First-principles data

tetragonal CoNiCd2 (space group P4/mmm)
functional: OFR2
volume per atom: 14.3 A^3/atom

tetragonal HfNi2Si2 (space group I4/mmm), -2% uniaxial strain along [001]
functional: DFT-PBEsol
volume per atom: 13.2 A^3/atom

tetragonal Cs5AuCl4 (space group I4/mmm)
functional: DFT-PBEsol
volume per atom: 41.7 A^3/atom

trigonal BaSrSeSO8 (space group P3m1)
functional: DFT-PBEsol
volume per atom: 17.6 A^3/atom

monoclinic SnAs (space group C2/m)
functional: rVV10
volume per atom: 29.3 A^3/atom

zincblende GaN
functional: PBEsol+D3(BJ)
volume per atom: 11.2 A^3/atom
experiment: GaN (P63mc): volume 11.52 Å³/atom (diffraction)

trigonal Cs2ZrCl6 (space group P-3m1), +1.5% uniaxial strain along [1-100]
functional: HSE12+SOC
volume per atom: 33.0 A^3/atom
experiment: unstrained Cs2ZrCl6 (Fm-3m): volume 31.31 Å³/atom (diffraction)

monoclinic SiSeH2 (space group Cm)
functional: rVV10
volume per atom: 19.9 A^3/atom

orthorhombic MoNb2TaC4 (space group Pmmm)
functional: DFT-r2SCAN
volume per atom: 11.0 A^3/atom

SrHg2Mg2 (space group I4/mmm)
functional: DFT-r2SCAN
volume per atom: 26.3 A^3/atom

monoclinic SbSeCl (space group C2/m)
functional: DFT (LDA)
volume per atom: 25.6 A^3/atom

rhombohedral GaAl6As5Sb2 (space group R3m)
functional: GFN1-xTB (tight binding)
volume per atom: 23.1 A^3/atom

tetragonal Ti2Pt2NiCuAl2 (space group P-4m2)
functional: DFT (LDA)
volume per atom: 13.6 A^3/atom

trigonal PbRu2O6 (space group P-31m)
functional: DFT (LDA)
volume per atom: 12.6 A^3/atom

triclinic H2InI5 (space group P1)
functional: vdW-DF2
volume per atom: 40.5 A^3/atom

MoOBr2I2 (space group C2/m)
functional: rVV10
volume per atom: 28.2 A^3/atom